Compound	Symmetry	Case	Theory	Remark	Result	measured
GaAlNP	P-6m2	-	PBE	-	volume 15.9 Å³ per atom	-
HfZrTiN3	Imm2	+0.75% uniaxial strain along [100]	PBEsol	-	calculated band gap 0.00 eV	-
La$_{2}$CoHfO$_{6}$	Fm$\bar{3}$m, #225	-	HSE06	not the ground state	largest spin moment on one atom 2.655 μB	-
HfZrTi2S8	Cmm2	+1% biaxial strain in the (001) plane	GFN1-xTB (tight binding)	-	energy relative to the unstrained cell 1.645 meV/atom; mean in-plane stress, positive in tension 1.287 GPa	-
Ba$_{2}$CdGeO$_{5}$	Pmm2, #25	-	SCAN	-	density of states within about 0.2 eV of the Fermi level 0.149 states/eV per atom	-
rock-salt TiC	Fm-3m	-	PBE	-	bulk modulus 250 GPa	bulk modulus = 254 GPa
Mg$_{2}$ZnO$_{3}$	P3m1, #156	P3m1 ordering, 17% unlike pairs	BLYP	-	calculated band gap 2.11 eV	-
rutile TeO$_{2}$	-	-	MACE-MPA-0 (machine-learned potential)	-	lowest optical phonon at the zone centre (negative if imaginary) -305.7 cm⁻¹	-
Pb4SSe2Te	Pmm2	at 1.5 GPa	HSE06	-	calculated band gap 0.35 eV	-
BaLiAgGeSe$_{4}$	I$\bar{4}$, #82	-	HSE06@PBE	-	calculated band gap 1.49 eV	-
hcp Cd	P6$_{3}$/mmc, #194	-	PET-OMat-S (machine-learned potential)	-	volume 22.7 Å³ per atom	volume = 21.59 Å³/atom (diffraction)
NbZr$_{3}$N$_{4}$	Cmmm, #65	+4.5% [001]/[100] shear strain	PBE	-	mean distance to the nearest neighbour 2.222 Å; shortest distance from Zr to its first shell of neighbours 2.225 Å; longest distance from Zr to its first shell of neighbours 2.333 Å	-